First-principles data

With GGA-PBEsol, we obtain for tetragonal Ra3ThHg4 (P4/mmm) a V/N of 33.6 Å3/atom.

With r2SCAN+rVV10, we obtain for hexagonal Mg3BiN (P63/mmc) a V/N of 17.2 Å3/atom.

Calculations on orthorhombic AgPdAuO4 (Pmc21) with r²SCAN yield a V/N of 15.1 Å3/atom.

Calculations on cubic Tb4PtGa12 (Im-3m) with r²SCAN yield a V/N of 18.5 Å3/atom.

With rev-vdW-DF2, we obtain for orthorhombic SrWON2 (Pna21) a V/N of 13.0 Å3/atom.

With r2SCAN+rVV10, we obtain for tetragonal Ru2AlGe2 (P-4c2) a V/N of 15.1 Å3/atom.

With r2SCAN+U, we obtain for tetragonal Cu2SiO4 (I41/amd) a V/N of 10.2 Å3/atom.

With r2SCAN+rVV10, we obtain for ScSnS2 (R-3m) a V/N of 23.6 Å3/atom.

Calculations on rhombohedral KNaRuOsO6 (R-3) with r2SCAN+rVV10 yield a V/N of 13.3 Å3/atom.

With r2SCAN+rVV10, we obtain for cubic Zn3BeSe4 (P-43m) a V/N of 21.0 Å3/atom.

With r2SCAN+rVV10, we obtain for Cs3In5F12 (P-4m2) (no spin) a V/N of 19.9 Å3/atom.

With r²SCAN, we obtain for monoclinic GeSi2N4 (Cc) a V/N of 11.1 Å3/atom.

With r²SCAN, we obtain for monoclinic K3Bi3Ti4V2O18 (P2) a V/N of 13.1 Å3/atom.

With r²SCAN, we obtain for orthorhombic CoBe2Al4 (Cmcm) a V/N of 12.8 Å3/atom.

Calculations on rhombohedral ScMg3P3 (R3m) with HSE yield a V/N of 23.0 Å3/atom.

With r2SCAN+rVV10, we obtain for hexagonal Cs2W3Mo3Se3S3 (P-6) a V/N of 24.5 Å3/atom.

Calculations on orthorhombic Zn3Sn2P4Te (F222) with r2SCAN+rVV10 yield a V/N of 23.4 Å3/atom.

With r2SCAN+U, we obtain for monoclinic CoGeNb2O8 (C2/m) a V/N of 10.9 Å3/atom.

With r²SCAN, we obtain for orthorhombic Cs2BiVO4(O2) (P212121) a V/N of 21.4 Å3/atom.

Calculations on orthorhombic AgNi4F12 (Pnnn) with r²SCAN yield a V/N of 12.3 Å3/atom.

Calculations on orthorhombic MgBeSiO4 (Pnma) with r²SCAN yield a V/N of 9.9 Å3/atom.

Calculations on C1b MgAgAs with r²SCAN yield a V/N of 20.1 Å3/atom. Experimentally, MgAgAs (F-43m) has a volume of 20.25 Å³/atom (diffraction).

With r2SCAN+rVV10, we obtain for monoclinic Cs2SiTe3 (C2/m) a V/N of 43.7 Å3/atom.

With HSE, we obtain for carbon dioxide-V a V/N of 7.5 Å3/atom. Experimentally, CO2 (Pa-3) has a volume of 14.82 Å³/atom (150 K, diffraction).